First-principles data

rhombohedral HgZnSeTe [R3m], uniaxially strained by -3% along [0001]; MACE-MPA-0 (machine-learned potential); mean atomic volume: 30 A^3/atom
monoclinic CdZn2SSe2 [Cm], uniaxially strained by -0.5% along [100]; PET-OMat-S (machine-learned potential); mean atomic volume: 24 A^3/atom
orthorhombic MgCuPI [Pmm2]; DFT (PBEsol); mean atomic volume: 25 A^3/atom
orthorhombic SnPbSe2 [Pmn21]; rev-vdW-DF2; mean atomic volume: 28 A^3/atom
defect pyrochlore CsW2O6, biaxially strained by +2% in the (001) plane; MACE-MPA-0 (machine-learned potential); mean atomic volume: 17 A^3/atom
trigonal Hf2TiS6 [P-3m1]; PBE+D3(BJ); mean atomic volume: 20 A^3/atom
rhombohedral BaMgSe2 [R-3m], pressurized to 6 GPa; MACE-MPA-0 (machine-learned potential); mean atomic volume: 26 A^3/atom
alpha-tungsten trioxide [P4/nmm]; PET-OMat-S (machine-learned potential); mean atomic volume: 14 A^3/atom; vs experiment: volume 13.83 Å³/atom (diffraction)
tetragonal ordered Cd0.5Zn0.5S [P-4m2], uniaxially strained by +2% along [110]; DFT (LDA); mean atomic volume: 21 A^3/atom
trigonal BiAsPI [P3m1]; PBE+D3; mean atomic volume: 28 A^3/atom
orthorhombic AgCu3O8 [Amm2]; DFT (PBE); mean atomic volume: 12 A^3/atom
orthorhombic Pb3CdSn2S6 [Cmmm], biaxially strained by -0.75% in the (100) plane; DFT (r2SCAN); mean atomic volume: 25 A^3/atom
zinc-blende gallium bismuthide, pressurized to 1 GPa; DFT (PBE); mean atomic volume: 33 A^3/atom
orthorhombic CoNiGe2 [Pmc21]; DFT (PBE); mean atomic volume: 13 A^3/atom
orthorhombic Mg5ZnO6 [Cmmm], biaxially strained by +0.5% in the (001) plane; rigid-ion Morse (force field); mean atomic volume: 10 A^3/atom
monoclinic ordered Zr0.25Ti0.75O2 [Cm], pressurized to 10 GPa; DFT (r2SCAN); mean atomic volume: 12 A^3/atom
tetragonal Hf4W2SiGeO16 [P-4m2]; PET-OMat-S (machine-learned potential); mean atomic volume: 12 A^3/atom
vacancy-ordered double perovskite Rb2SnCl6 [Fm-3m]; DFT (PBEsol); mean atomic volume: 28 A^3/atom; vs experiment: volume 28.94 Å³/atom (diffraction)
tetragonal Pb2ZrTaO6 [P4/mmm], biaxially strained by -2.25% in the (001) plane; SevenNet-l3i5 (machine-learned potential); mean atomic volume: 14 A^3/atom
RuAl2 [I4/mmm], -0.5% uniaxial strain along [100]; MACE-MPA-0 (machine-learned potential); mean atomic volume: 14 A^3/atom
monoclinic CSi2N4 [P21/m], uniaxially strained by -1% along [010]; DFT (PBEsol); mean atomic volume: 9 A^3/atom
cubic CuZnAs [F-43m], biaxially strained by +1% in the (001) plane; DFT (PBEsol); mean atomic volume: 16 A^3/atom
tetragonal ordered Sn0.0625Ge0.0625Si0.875 [P-42m]; DFT (PBE); mean atomic volume: 21 A^3/atom
rhombohedral VTiCN [R3m], uniaxially strained by -1.2% along [0001]; GFN1-xTB (tight binding); mean atomic volume: 9 A^3/atom